vacancy-ordered double perovskite SnCs₂Cl₆, at 0.5 GPa by r²SCAN → volume 30.8 Å³/atom; vs measured: SnCs2Cl6 (Fm-3m) at ambient pressure: volume 30.97 Å³/atom (diffraction)